Computed values

| Crystal | Space group | System | Method | Remark | Result | experiment |
|---|---|---|---|---|---|---|
| Ga2Al3Sb5 | Cm, No. 8 | (010) surface plane, 6.6 Å film | HSE06@PBE | - | calculated Eg 0.6 eV | - |
| Pb6Te2SSe3 | Cm, No. 8 | - | WC | doubtful: it includes the strain energy of another functional's geometry | formation energy -0.4 eV atom⁻¹ | - |
| MoW2N3 | R32, No. 155 | - | r2SCAN | - | formation energy -0.3 eV atom⁻¹ | - |
| InGaMgO4 | R3m, No. 160 | (11-20) surface plane, 5.1 Å film | PBE | - | mean NN distance 1.963 Å; distance between the top and bottom atomic planes of the slab 3.600 Å; smallest interatomic separation 1.882 Å | - |
| HgInAlO4 | R3m, No. 160 | - | PBE | - | calculated lowest direct bandgap 0.188 eV | - |
| YScTa2O8 | P1, No. 1 | - | LDA | doubtful: it includes the strain energy of another functional's geometry | energy relative to the composition-weighted average of ScTaO4 and YTaO4 in their Pc forms 38.04 meV per atom | - |
| Ga4GeS8 | C2/m, No. 12 | (110) surface plane, 3.5 Å film | HSEsol | doubtful: the cells may differ in a second way, such as a distortion that only some of them made, so their differences needn't come from the stated change | E_vac − E_CBM 4.8 eV | - |
| tin disulfide (SnS2) | - | nanosheet | WC | - | calculated Eg 1.5 eV | - |
| HfV2TiO8 | Pmmm, No. 47 | - | PBEsol | - | largest single-site spin moment (m_max) 1.016 Bohr magnetons | - |
| CaMgWMoO8 | I-4 | - | r2SCAN | - | electron effective mass 2.06 m₀ | - |
| ZnHgSSe | R3m, No. 160 | (11-20) surface plane, 8.1 Å film | PBEsol | - | VBM depth below vacuum 5.7 eV | - |
| A15 Mo3Al | Pm-3n | - | PBE | - | lattice constant a 4.970 Å | a = 4.95 Å (A15) |
| Al4N3F3 | C2, No. 5 | (100) surface plane, 8.1 Å film | PBEsol | - | calculated lowest direct bandgap 1.547 eV | - |
| Ti3NbCN3 | Cm, No. 8 | (010) surface plane, 6.0 Å film | PBEsol | - | E_vac − EF 3.6 eV | - |
| HfTiGe2O8 | Immm, No. 71 | - | PBE | - | calculated Eg 1.6 eV | - |
| Si3C | R3m, No. 160 | (11-20) surface plane, 6.8 Å film | PBEsol | - | E_vac − EF 4.7 eV | - |
| Be2GaTi3 | P-3m1, No. 164 | (10-10) surface plane, 3.7 Å film | PBE | - | calculated Eg 0.0 eV | - |
| gold (Au) | Fm-3m, No. 225 | (110) surface plane, 13.0 Å film | PBEsol | - | electronic density of states near the Fermi level (within about 0.2 eV) 0.277 states/eV per atom | - |
| TaNbAsP | Imm2, No. 44 | - | PBE | doubtful: it includes the strain energy of another functional's geometry | formation energy -0.8 eV atom⁻¹ | - |
| CoPtCu | P3m1 | (11-20) surface, 5.3 Å film | PBEsol | - | magnetic moment per atom 0.7 μB per atom | - |
| Hg2MgSTe2 | Imm2, No. 44 | - | PBEsol | - | calculated Eg 0.0 eV | - |
| Nb3CN2 | P-6m2, No. 187 | (11-20) surface plane, 4.5 Å film | SevenNet-l3i5 (machine-learned potential) | - | surface energy γ 2.7 J m-2 | - |
| Sn2Si3C2Ge3 | R3m, No. 160 | (11-20) surface plane, 5.6 Å film | r2SCAN | - | E_vac − EF 4.9 eV | - |
| rock-salt SnSb | Fm-3m | - | r2SCAN | - | electronic density of states near the Fermi level (within about 0.4 eV) 0.412 states/eV per atom | - |
| C54 titanium digermanide | Fddd, No. 70 | - | PBE | - | atomic volume 16 Å3/atom | volume = 15.97 Å³/atom (diffraction) |
| RuCoSi2 | P21, No. 4 | (100) surface plane, 13.8 Å film | r2SCAN | - | magnetic moment per atom 0.2 μB per atom | - |
| WMoS4 | P-3m1, No. 164 | neutral S vacancy (site 3 of 4), 36-atom cell | r²SCAN+rVV10 | - | calculated E_gap (HOMO-LUMO) 0.230 eV | - |
| Al4PAs2Sb | R3m | neutral Al-on-Sb antisite, 32-atom cell | HSE06 | - | calculated E_gap (HOMO-LUMO) 0.000 eV | - |
| Mg3Zn5O8 | P3m1, No. 156 | Al-on-Mg substitution (site 1 of 3), 1 in 9 | vdW-DF-cx | doubtful: it includes the strain energy of another functional's geometry | substitution energy 0.1 eV | - |
| M'-YTaO4 | P2/c | - | PBE | doubtful: it includes the strain energy of another functional's geometry | formation energy -3.3 eV atom⁻¹ | formation enthalpy = -2067 kJ/mol (M' monoclinic, powder, 298 K, oxide melt solution calorimetry with literature oxide enthalpies) |
| CoPtAl2 | Pmc21 | (010) surface, 15.5 Å film | PBEsol | - | mean NN distance 2.425 Å; distance between the top and bottom atomic planes of the slab 14.22 Å; smallest interatomic separation 2.352 Å | - |
| CdZnSe2 | Cm | (010) surface, 8.3 Å film | PBEsol | - | calculated lowest direct bandgap 1.743 eV | bulk CdZnSe2 (alloy, F-43m): band gap = 2.1 eV (experimental value quoted from Adachi's 2009 compilation) |